AlBN2 (space group P-4m2) | PBEsol | bulk elastic modulus: 269 GPa
2H-SnS2 (space group P-3m1), +1% biaxial strain in the (0001) plane | PBE+D3(BJ) | bulk elastic modulus: 34 GPa; vs observed: unstrained SnS2 (P-3m1): bulk modulus 27.9 GPa
3R-copper indium oxide | PBEsol | bulk elastic modulus: 136 GPa
VTaC2 (space group P-6m2) | PBEsol | bulk elastic modulus: 301 GPa
BaMg2BiAs (space group C2/m) | PBEsol | bulk elastic modulus: 41 GPa
Co6WTi (space group P-6m2) | PET-OMat-S (machine-learned potential) | bulk elastic modulus: 219 GPa
wurtzite InSb (space group P63mc), started as Cmc21 | PBEsol | bulk elastic modulus: 43 GPa; vs observed: InSb (phase not stated): bulk modulus 46.9 GPa (298 K, cubic, from single-crystal elastic constants)
wurtzite gallium nitride (space group P6_3mc), -3% uniaxial strain along [0001] | PBEsol | bulk elastic modulus: 204 GPa; vs observed: unstrained GaN (hexagonal, P63mc): bulk modulus 188 GPa
GaScN2 (space group R-3m), on the lattice of GaAlN2 | PBEsol | bulk elastic modulus: 404 GPa
OsTi (space group Pm-3m), on the lattice of HfOs | rev-vdW-DF2 | bulk elastic modulus: 122 GPa
Pt2Sc (space group Fd-3m) | PBEsol | bulk elastic modulus: 202 GPa
TiTaMo2 (space group Fm-3m) | PET-MAD-S 1.6 (machine-learned potential) | bulk elastic modulus: 173 GPa
ordered PbTe0.5Se0.5 (space group P4/mmm) | GFN1-xTB (tight binding) | bulk elastic modulus: 97 GPa
rock-salt HgS (space group Fm-3m) | PBEsol | bulk elastic modulus: 82 GPa; vs observed: HgS (cinnabar, P3121): bulk modulus 19.4 GPa (powder, compressibility data)
Mo2TiNb (space group Cmmm) | PET-OMat-S (machine-learned potential) | bulk elastic modulus: 187 GPa
AlRu2Mo (space group Fm-3m) | MACE-MPA-0 (machine-learned potential) | bulk elastic modulus: 272 GPa
hexagonal diamond silicon (space group P6_3/mmc), +0.5% uniaxial strain along [11-20] | PBEsol | bulk elastic modulus: 93 GPa; vs observed: unstrained Si (Fd-3m): bulk modulus 97.8 GPa
zinc-blende AlP (space group F-43m), -2% biaxial strain in the (001) plane | PBEsol | bulk elastic modulus: 94 GPa; vs observed: unstrained AlP (F-43m): bulk modulus 95 GPa
NbZrN (space group P3m1) | MACE-MPA-0 (machine-learned potential) | bulk elastic modulus: 175 GPa
SnRhMgLi (space group F-43m) | LDA | bulk elastic modulus: 105 GPa
CsCl-type InRh | PBEsol | bulk elastic modulus: 175 GPa
3C-SiC (space group F-43m), -2.4% uniaxial strain along [110] | PBEsol | bulk elastic modulus: 237 GPa; vs observed: unstrained SiC (β (cubic), F-43m): bulk modulus 224 GPa
rock-salt PbSe (space group Fm-3m), at 8 GPa | PBEsol | bulk elastic modulus: 88 GPa; vs observed: PbSe (Fm-3m) at ambient pressure: bulk modulus 54.1 GPa (298 K)
Rh (space group Fm-3m) | PBEsol | bulk elastic modulus: 297 GPa; vs observed: bulk modulus 270.4 GPa (measurement temperature between 1 and 300 K)
NbAlC2 (space group P3m1) | PBEsol | bulk elastic modulus: 191 GPa
FeSi-type OsSi (space group P213) | PBEsol | bulk elastic modulus: 234 GPa
ZrWC (space group P3m1) | PET-OMat-S (machine-learned potential) | bulk elastic modulus: 203 GPa
B20 AlPt | PBEsol | bulk elastic modulus: 204 GPa
Nb (space group Im-3m) | PET-OMAD-S (machine-learned potential) | bulk elastic modulus: 147 GPa; vs observed: bulk modulus 170.2 GPa (bcc)
ordered K0.25Na0.75I (space group Pm-3m) | PBE | bulk elastic modulus: 14 GPa
W2TaTi (space group P4mm) | PBEsol | bulk elastic modulus: 220 GPa
rock-salt CaS (space group Fm-3m) | PBEsol | bulk elastic modulus: 62 GPa; vs observed: bulk modulus 64 GPa